DFT results

| crystal | space group | system | functional | remark | result | measured |
|---|---|---|---|---|---|---|
| tetragonal AgKC2(110) | P4/mmm, #123 | film 6.0 angstroms in thickness | DFT (PBEsol) | - | surface energy σ 0.15 J/m^2 | - |
| M-TaYO4 | - | Br_O center (3-fold site), 1 out of 16 | rev-vdW-DF2 | doubtful: differences from other cells or methods may come from unequal k-meshes, smearings or other settings | largest local spin magnetic moment μ_spin 0.433 Bohr magnetons | - |
| Y3Pt2AuZn3 | P-62m | - | r2SCAN meta-GGA | - | volume per atom 19.8 Å^3/atom | - |
| tetragonal AlNi6Ti | P4/mmm, #123 | - | r2SCAN+rVV10 | - | volume per atom 11.0 Å^3/atom | - |
| W5Mo4 | - | (100) film, about 9 Å thick | DFT (PBEsol) | - | lattice constant a 3.143 Å; b 9.429 Å; average nearest-neighbour interatomic distance 2.635 Å; vertical height h between the lowest and highest atoms 7.553 Å | - |
| Ta2Ni3Zn | P63/mmc | (10-10) surface, 12.6 Å film | r2SCAN meta-GGA | - | average nearest-neighbour interatomic distance 2.468 Å; z_max − z_min of the slab's atomic positions 11.26 Å; minimum distance between any two atoms 2.279 Å | - |
| triclinic GaIn3PSb3 | P1, #1 | In_i^× center, relative to the pure elements, supercell of 32 atoms | MACE-MPA-0+D3(BJ) (machine-learned potential) | - | energy of formation 1.36 eV | - |
| monoclinic CuAgO2(010) | P21/c, #14 | film 8.2 angstroms in thickness | PET-OMat-S (machine-learned potential) | - | surface energy σ 0.89 J/m^2 | - |
| tetragonal Hf4ScN4 | I4/m, #87 | V_Sc^× center, relative to the pure elements, supercell of 36 atoms | DFT (PBEsol) | - | energy of formation 2.91 eV | - |
| orthorhombic Ni6Pt5Fe | Immm, #71 | - | PBEsol+DMFT | - | largest persistent d-electron local moment in the paramagnet 2.762 Bohr magnetons; largest instantaneous d-shell magnetic moment 2.929 Bohr magnetons | - |
| rhombohedral IrCa4O6 | R-3c, #167 | - | HSE06 hybrid DFT | - | calculated largest spacing between adjacent energy levels near the Fermi level 2.706 eV; calculated HOMO-LUMO energy gap ΔEHL 0.987 eV; largest local spin magnetic moment μ_spin 0.687 Bohr magnetons | ordered moment = 0.42 μB (for Ir, taking the moments' arrangement from a calculation, at 4 K, by neutron diffraction, on a powder) |
| monoclinic SnVS2Se2 | P2/m, #10 | freestanding sheet, 1 layer thick | DFT-LDA | doubtful | E_vac − EF 5.84 eV | - |
| CdTe | Pmmn | - | HSE06 hybrid DFT | - | calculated electronic band gap 1.56 eV | CdTe (zincblende, F-43m): band gap = 1.43 eV (298 K) |
| V2MoFe | P4/mmm | Co substituting for Fe, 1 in 8 | r2SCAN meta-GGA | doubtful: the cells may be in different spin or electronic states, so their differences needn't come from the stated change | lattice constant a 4.209 Å; lattice parameter c 3.033 Å; mean dopant-site bond length (CN = 8) 2.590 Å; ΔV_atom/V_atom 3.886 % | - |
| triclinic SnCu4Pt3 | P-1, #2 | - | r2SCAN+rVV10 | - | average DOS within approximately ±0.4 eV of the Fermi level 0.325 states/eV per atom | - |
| ilmenite-type SnCaO3 | - | Pt_Sn center, 1 out of 8 | vdW-DF-cx | - | calculated largest spacing between adjacent energy levels near the Fermi level 2.406 eV; calculated HOMO-LUMO energy gap ΔEHL 2.406 eV | undoped SnCaO3 (R-3): band gap = 4.4 eV (powder, optical absorption) |
| Rh2O3(II) | - | (010) surface plane, film 7.7 angstroms in thickness | r2SCAN meta-GGA | - | surface energy σ 2.05 J/m^2 | - |
| monoclinic Bi4Se7S | Cm, #8 | - | rMS-RPBEl | doubtful: it includes the strain energy of another functional's geometry | mixing enthalpy with respect to C2/m BiSe2 and C2/m BiS2 0.830 meV per atom | - |
| Fr2MgSeS | Ima2 | - | HSE06 hybrid DFT | - | volumetric mass density 5.178 g/cm3; average nearest-neighbour interatomic distance 2.984 Å; lattice constant a 6.720 Å; b 7.682 Å; lattice parameter c 14.45 Å; average bond length from S to its 2 closest atoms 2.476 Å | - |
| monoclinic Nb2SnBaO8(100) | C2/m, #12 | film 9.0 angstroms in thickness | r2SCAN+rVV10 | - | IP 6.26 eV | - |
| tetragonal InAg5Sr(100) | I-4m2, #119 | film 10.8 angstroms in thickness | r2SCAN meta-GGA | - | average nearest-neighbour interatomic distance 2.834 Å; z_max − z_min of the slab's atomic positions 9.858 Å; minimum distance between any two atoms 2.743 Å | - |
| orthorhombic Ru5VTa2 | Pbam, #55 | Ta_V^× center, relative to the pure elements, supercell of 32 atoms | BEEF-vdW | doubtful: it includes the strain energy of another functional's geometry | energy of formation 0.11 eV | - |
| MnI4 | P-1 | V substituting for Mn, 1 in 6 | rVV10 | doubtful: the moment doesn't fit the electron count, so bands are partly filled on this k-mesh | M_tot per cell 16.25 Bohr magnetons; largest local spin magnetic moment μ_spin 3.191 Bohr magnetons | - |
| InYAl2N4 | P3m1 | neutral Y vacancy, under +3% of biaxial strain in the (0001) plane (on the ordered crystal's own axes), 32-atom cell | PBEsol+SOC | - | largest local spin magnetic moment μ_spin 0.506 Bohr magnetons; largest absolute orbital contribution to an atom's magnetic moment 0.009 Bohr magnetons | - |